At the r2SCAN+rVV10 level, Y(SH)2Cl (P21/m, monoclinic) shows a shear modulus G of 13 GPa and an elastic modulus of 33 GPa. At the DFT (r2SCAN) level, Li4PdSn (P3m1) shows a shear modulus G of 20 GPa and an elastic modulus of 51 GPa. Experimentally, BaZrO3 (Pm-3m) has a shear modulus of 97.2 GPa (polycrystal, 96% dense, 298 K) and a Young's modulus of 243 GPa. According to r2SCAN+rVV10, BaZrO3 (I4/mcm, tetragonal) has a shear modulus G of 97 GPa and an elastic modulus of 242 GPa. At the r2SCAN+rVV10 level, YRh3B2 (P6/mmm) shows a shear modulus G of 117 GPa and an elastic modulus of 301 GPa. According to r2SCAN+U, Y7ScMo8F48 (R-3) has a shear modulus G of 15 GPa and an elastic modulus of 26 GPa. According to DFT (r2SCAN), Ti2Si (I4/mcm, tetragonal) has a shear modulus G of 109 GPa and an elastic modulus of 264 GPa. At the DFT (r2SCAN) level, Mn3Fe (Immm, orthorhombic) shows a shear modulus G of 77 GPa and an elastic modulus of 180 GPa. According to r2SCAN+rVV10, Bi2Se (P-3m1, trigonal) has a shear modulus G of 20 GPa and an elastic modulus of 50 GPa. At the r2SCAN+rVV10 level, BaBiSb (P21/m) shows a shear modulus G of 18 GPa and an elastic modulus of 46 GPa. According to r2SCAN+rVV10, CaPbCl4 (C2/m, monoclinic) has a shear modulus G of 9 GPa and an elastic modulus of 23 GPa. At the r2SCAN+rVV10 level, Bi2O2(SO4) (Pnma, orthorhombic) shows a shear modulus G of 32 GPa and an elastic modulus of 88 GPa. At the r2SCAN+rVV10 level, SrN2 (I4/mmm) shows a shear modulus G of 40 GPa and an elastic modulus of 102 GPa. At the DFT (r2SCAN) level, YZrZn17 (R3m, rhombohedral) shows a shear modulus G of 67 GPa and an elastic modulus of 166 GPa. According to DFT (r2SCAN), Sc5AsS4 (Immm, orthorhombic) has a shear modulus G of 61 GPa and an elastic modulus of 153 GPa. According to DFT (r2SCAN), Gd8Lu7ScO24 (P-1, triclinic) has a shear modulus G of 75 GPa and an elastic modulus of 195 GPa. According to DFT (r2SCAN), DyGaAl (P-6m2, hexagonal) has a shear modulus G of 60 GPa and an elastic modulus of 143 GPa.